First-principles data

Formula  Space group  Case  Functional  Remark  Result  experiment
PbMgS₂  Pmmn  -  PBEsol  -  volume 22.4 Å^3/atom  -
WTe2  P-6m2  -  r²SCAN+rVV10  -  lattice constant a 3.549 Å; length of lattice vector c 28.97 Å; D_calc 9.229 g/cm^3; mean nearest-neighbour distance 2.726 Å; smallest first-neighbour distance of tungsten 2.726 Å; distance from W to its farthest first-shell neighbor 2.728 Å  WTe2 (orthorhombic, Pmn21): density 9.43 g/cm³ (298 K)
C₄H₇N₃Se₂  P2₁/c  -  rMS-RPBEl  doubtful: it includes the strain energy of another functional's geometry  E_form 0.10 eV per atom  -
Pd₇PbSb₂  Fmmm  on the lattice of Pd7PbAs2  r²SCAN  -  mean nearest-neighbour distance 2.615 Å; Sb-site bond length averaged over the 8 nearest neighbours 2.577 Å  -
TeO3  R-3c  -2.4% uniaxial strain along [0001]  SG4  -  electron band mass 0.53 m_e  -
Ta₄IrRhCo₂  Amm2  on the lattice of Zr4IrRhCo2  HISS  -  calculated energy gap 0.00 eV  -
FeB  Cmcm  +1.5% uniaxial strain along [010]  PBEsol+DMFT  -  maximum long-time d-shell magnetic moment in the paramagnetic phase 0.835 μ_B; largest equal-time local magnetic moment of any d shell 1.854 μ_B; mass enhancement m*/m 2.429  -
RuNiCu3Al5  P4mm  -  PBEsol  -  DOS within ~0.2 eV of EF 0.226 states/eV per atom  -
HfZrO₄  P4/nmm  -  r²SCAN  doubtful  harmonic mean of the directional hole effective masses 0.712 m_e  -
RbYIn₂Br₆  R3  on the lattice of RbYIn2Cl6  evGW0@r²SCAN  -  calculated energy gap 4.87 eV  -
Rb2NaCoH6  P-3m1  -  HSE06  -  calculated smallest direct gap 4.203 eV  -
chalcopyrite AgInSe2  I-42d  -  LDA  -  volume 26.5 Å^3/atom  volume 27.27 Å³/atom (diffraction)
C4H8N2O3  P21  at 2 GPa  vdW-DF3-opt1  -  electron band mass 2.72 m_e  -
SiP₂O₆F₂  P3̄  +1.5% biaxial strain in the (0001) plane  r²SCAN+D3(BJ)  -  harmonic mean of the directional hole effective masses 2.519 m_e; elastic strain energy 1.792 meV/atom; average in-plane stress (tensile positive) 2.062 GPa  -
MgCd2Hg2Se5  I-4m2  -  PBEsol  doubtful: it relaxed to a cell whose proportions differ from the given one's by over 8%  volume 28.1 Å^3/atom  -
AuCu2GaS4  C2  -  PET-OMAD-S (machine-learned potential)  -  volume 18.6 Å^3/atom  -